| compound | symmetry | system | method | remark | result | expt. |
|---|---|---|---|---|---|---|
| AgTa3O8 | Pmmn | - | SevenNet-l3i5 (machine-learned potential) | - | Hill shear modulus 18.67 GPa; E_Hill 51.35 GPa; Poisson's ratio νH in the Hill approximation 0.375; polycrystalline longitudinal sound velocity 3.563 km/s; transverse elastic wave velocity in the polycrystal 1.594 km/s; Debye temperature derived from elastic moduli 218.7 K | - |
| beta-Mg2Si | - | - | LDA | - | Hill shear modulus 48.60 GPa; E_Hill 114.7 GPa; second-order elastic constant C11 125.5 GPa; second-order elastic constant C12 26.85 GPa; second-order elastic constant C44 48.11 GPa | shear modulus 47.6 GPa (single crystal, isotropic average of measured single-crystal elastic constants), Young's modulus 120 GPa (antifluorite), C11 121 GPa (300 K), C12 22 GPa (300 K), C44 46.4 GPa (single crystal, 298 K, adiabatic) |
| Ba2 O7 Ta2 | Fd-3m, No. 227 | - | MACE-MPA-0+D3(BJ) (machine-learned potential) | - | Hill shear modulus 76.99 GPa; E_Hill 196.1 GPa; second-order elastic constant C11 220.5 GPa; second-order elastic constant C12 106.2 GPa; second-order elastic constant C44 94.01 GPa; Poisson's ratio νH in the Hill approximation 0.274 | - |
| Ti3AlC2 MAX phase | - | - | MACE-MPA-0 (machine-learned potential) | - | Hill shear modulus 103.9 GPa; E_Hill 250.0 GPa; second-order elastic constant C11 343.7 GPa; second-order elastic constant C12 101.1 GPa; second-order elastic constant C13 57.52 GPa; second-order elastic constant C33 201.4 GPa | shear modulus 124 GPa (295 K, pulse-echo ultrasound), Young's modulus 300 GPa (312 MAX phase) |
| CuAu-type In0.5Ga0.5As | - | - | GGA-PBEsol | doubtful: the run may have ended in a false, metastable or unconverged electronic or spin state | Hill shear modulus 30.14 GPa; E_Hill 77.70 GPa; second-order elastic constant C11 102.2 GPa; second-order elastic constant C12 33.98 GPa; Poisson's ratio νH in the Hill approximation 0.289; empirically estimated Vickers hardness 4.551 GPa | - |
| As2 Bi1 Ga3 | I-4m2, No. 119 | at the lattice parameters of Ga3As2Sb | r²SCAN | - | Hill shear modulus 37.39 GPa; E_Hill 95.14 GPa; second-order elastic constant C11 127.1 GPa; second-order elastic constant C12 30.33 GPa; second-order elastic constant C13 51.72 GPa; second-order elastic constant C33 104.7 GPa | - |
| Al3 As2 P1 | P3m1, No. 156 | - | GFN1-xTB (tight binding) | - | Hill shear modulus 30.84 GPa; E_Hill 80.44 GPa; second-order elastic constant C11 117.4 GPa; second-order elastic constant C12 47.88 GPa; second-order elastic constant C13 40.10 GPa; second-order elastic constant C33 125.6 GPa | - |
| Hf2 Si4 Ta1 Ti1 | Pm, No. 6 | - | SevenNet-0 (machine-learned potential) | - | Hill shear modulus 61.75 GPa; E_Hill 163.8 GPa | - |
| InGaAl3As5 | R3m | - | PET-MAD-S 1.6 (machine-learned potential) | - | Hill shear modulus 36.37 GPa; E_Hill 91.81 GPa; second-order elastic constant C11 118.7 GPa; second-order elastic constant C12 40.10 GPa; second-order elastic constant C13 32.58 GPa; second-order elastic constant C33 131.3 GPa | - |
| C4 Hf3 Mo1 | R-3m, No. 166 | - | PET-MAD-S 1.6 (machine-learned potential) | - | Hill shear modulus 169.1 GPa; E_Hill 412.8 GPa; second-order elastic constant C11 479.5 GPa; second-order elastic constant C12 140.2 GPa; second-order elastic constant C13 140.4 GPa; second-order elastic constant C33 417.4 GPa | - |
| F4 K2 Mg1 | I4/mmm, No. 139 | - | PET-MAD-S 1.6 (machine-learned potential) | - | Hill shear modulus 30.73 GPa; E_Hill 77.54 GPa; second-order elastic constant C11 110.3 GPa; second-order elastic constant C12 27.04 GPa; second-order elastic constant C13 28.55 GPa; second-order elastic constant C33 99.25 GPa | - |
| Ge3 Ni3 Pt1 Si1 | Pm, No. 6 | - | PET-OMat-S (machine-learned potential) | - | Hill shear modulus 51.40 GPa; E_Hill 137.3 GPa | - |
| Hf1 N3 Ti1 Zr1 | C2/m, No. 12 | - | MACE-MPA-0 (machine-learned potential) | - | Hill shear modulus 131.4 GPa; E_Hill 337.0 GPa; highest Gamma-point phonon wavenumber of the calculated cell 535.2 cm-1; configurational energy (Imm2 ordering taken as zero) 0.814 meV atom⁻¹; Poisson's ratio νH in the Hill approximation 0.282; polycrystalline longitudinal sound velocity 6.993 km/s | - |
| ordered CuGa0.5Al0.5O2 | P-3m1, No. 164 | - | MACE-MPA-0 (machine-learned potential) | - | Hill shear modulus 64.23 GPa; E_Hill 168.8 GPa; second-order elastic constant C11 232.9 GPa; second-order elastic constant C12 79.46 GPa; second-order elastic constant C13 86.82 GPa; second-order elastic constant C33 445.0 GPa | - |
| CsCl-type FeAl | - | - | EAM (force field) | - | Hill shear modulus 38.46 GPa; E_Hill 99.39 GPa | Young's modulus 261 GPa (B2) |
| Ge6 Si5 Sn1 | Pmm2, No. 25 | - | GFN1-xTB (tight binding) | - | Hill shear modulus 36.07 GPa; E_Hill 93.25 GPa; Poisson's ratio νH in the Hill approximation 0.293; empirically estimated Vickers hardness 5.446 GPa; polycrystalline longitudinal sound velocity 5.516 km/s | - |
| Ba1 Se1 | Fm-3m, No. 225 | at the lattice parameters of BaTe | GGA-PBEsol | - | Hill shear modulus 14.97 GPa; E_Hill 34.50 GPa; second-order elastic constant C11 33.71 GPa; second-order elastic constant C12 7.97 GPa; second-order elastic constant C44 16.55 GPa | - |
| Pb2SnZrO6 | P4/mmm | - | SevenNet-l3i5 (machine-learned potential) | - | Hill shear modulus 74.01 GPa; E_Hill 190.6 GPa; second-order elastic constant C11 246.9 GPa; second-order elastic constant C12 119.3 GPa; second-order elastic constant C13 86.92 GPa; second-order elastic constant C33 266.1 GPa | - |
| Nb1 O6 Sr2 Zr1 | P4/mmm, No. 123 | - | SevenNet-0 (machine-learned potential) | - | Hill shear modulus 71.48 GPa; E_Hill 186.2 GPa; second-order elastic constant C11 301.9 GPa; second-order elastic constant C12 80.86 GPa; second-order elastic constant C13 85.94 GPa; second-order elastic constant C33 303.9 GPa | - |
| Cd1 S1 Te5 Zn5 | P3m1, No. 156 | - | Stillinger-Weber (force field) | - | Hill shear modulus 22.43 GPa; E_Hill 59.52 GPa; second-order elastic constant C11 87.23 GPa; second-order elastic constant C12 44.22 GPa; second-order elastic constant C13 39.71 GPa; second-order elastic constant C33 93.86 GPa | - |
| ordered AlTe0.5Se0.25S0.25 | P3m1, No. 156 | at the lattice parameters of Ga4Te2SeS | PET-MAD-S 1.6+D3(BJ) (machine-learned potential) | - | Hill shear modulus 20.40 GPa; E_Hill 50.96 GPa; second-order elastic constant C11 88.25 GPa; second-order elastic constant C12 24.32 GPa; second-order elastic constant C13 14.40 GPa; second-order elastic constant C33 43.15 GPa | - |
| hexagonal ZnS | - | - | GGA-PBEsol | - | Hill shear modulus 33.69 GPa; E_Hill 88.37 GPa; second-order elastic constant C11 125.3 GPa; second-order elastic constant C12 59.36 GPa; second-order elastic constant C13 46.24 GPa | shear modulus 33.3 GPa (single crystal), Young's modulus 87.3 GPa (single crystal), C11 124 GPa (wurtzite (2H), single crystal, 298 K), C12 66.3 GPa, C13 45 GPa (wurtzite (2H), single crystal, 298 K) |
| Hf1 O6 Ru1 Sr2 | P4/mmm, No. 123 | - | SevenNet-0 (machine-learned potential) | - | Hill shear modulus 70.56 GPa; E_Hill 184.1 GPa; second-order elastic constant C11 255.8 GPa; second-order elastic constant C12 130.1 GPa; second-order elastic constant C13 97.17 GPa; second-order elastic constant C33 256.1 GPa | - |
| GdB3C3 | R3m | - | PET-OMat-S (machine-learned potential) | - | Hill shear modulus 23.64 GPa; E_Hill 67.19 GPa; second-order elastic constant C11 249.4 GPa; second-order elastic constant C12 174.5 GPa; second-order elastic constant C13 153.0 GPa; second-order elastic constant C33 127.2 GPa | - |
| TiSiO4 | F-43m | - | MACE-MPA-0 (machine-learned potential) | - | Hill shear modulus 26.73 GPa; E_Hill 73.94 GPa; Poisson's ratio νH in the Hill approximation 0.383; polycrystalline longitudinal sound velocity 8.711 km/s; transverse elastic wave velocity in the polycrystal 3.796 km/s; Debye temperature derived from elastic moduli 463.5 K | - |
| akimotoite (MgSiO3) | - | - | PET-OMat-S (machine-learned potential) | - | Hill shear modulus 118.3 GPa; E_Hill 293.4 GPa; second-order elastic constant C11 416.7 GPa; second-order elastic constant C12 137.3 GPa; second-order elastic constant C13 68.13 GPa; second-order elastic constant C33 336.0 GPa | shear modulus 132 GPa (akimotoite), C11 472 GPa (ilmenite structure, 298 K), C12 153 GPa (single crystal, Brillouin spectroscopy at room conditions), C13 70 GPa (ilmenite, single crystal), C33 382 GPa (ilmenite, single crystal); MgSiO3 (phase not stated): Young's modulus 90 GPa (ceramic) |
| ordered Ta0.5Nb2.5CN2 | C2/m, No. 12 | - | PET-OMAD-S (machine-learned potential) | - | Hill shear modulus 139.9 GPa; E_Hill 362.3 GPa; Poisson's ratio νH in the Hill approximation 0.295; polycrystalline longitudinal sound velocity 7.163 km/s; transverse elastic wave velocity in the polycrystal 3.865 km/s; Debye temperature derived from elastic moduli 582.5 K | - |
| CuAu-I Al0.5Ga0.5As | - | - | GFN1-xTB (tight binding) | - | Hill shear modulus 29.37 GPa; E_Hill 76.06 GPa; total energy with respect to the Pmn21 structure -7.07 meV atom⁻¹ | - |
| Mo3 Ti1 | R-3m, No. 166 | - | MACE-MPA-0 (machine-learned potential) | - | Hill shear modulus 85.05 GPa; E_Hill 229.0 GPa; second-order elastic constant C11 362.6 GPa; second-order elastic constant C12 192.4 GPa; second-order elastic constant C13 199.4 GPa; second-order elastic constant C33 331.9 GPa | - |
| Ge1 N2 Zn1 | P-6m2, No. 187 | - | PET-OMAD-S (machine-learned potential) | - | Hill shear modulus 61.86 GPa; E_Hill 165.5 GPa; second-order elastic constant C11 228.2 GPa; second-order elastic constant C12 166.4 GPa; second-order elastic constant C13 118.2 GPa; second-order elastic constant C33 272.0 GPa | - |
| C3 Si1 | P-4m2, No. 115 | - | GGA-PBEsol | - | Hill shear modulus 264.1 GPa; E_Hill 607.3 GPa; second-order elastic constant C11 655.3 GPa; second-order elastic constant C12 25.37 GPa; second-order elastic constant C13 143.6 GPa | - |
| hcp Li | P6_3/mmc, No. 194 | - | MEAM (force field) | - | Hill shear modulus 5.31 GPa; E_Hill 14.12 GPa; Poisson's ratio νH in the Hill approximation 0.329; polycrystalline longitudinal sound velocity 6.198 km/s; transverse elastic wave velocity in the polycrystal 3.130 km/s; Debye temperature derived from elastic moduli 377.2 K | Debye temperature 355 K (hcp, calorimetric); Li (bcc, Im-3m): shear modulus 4.24 GPa (298 K), Young's modulus 11.7 GPa, Poisson's ratio 0.36 (polycrystal, derived from measured elastic moduli), longitudinal speed of sound 6030 m/s (293 K); Li (phase not stated): transverse speed of sound 2820 m/s (83 K) |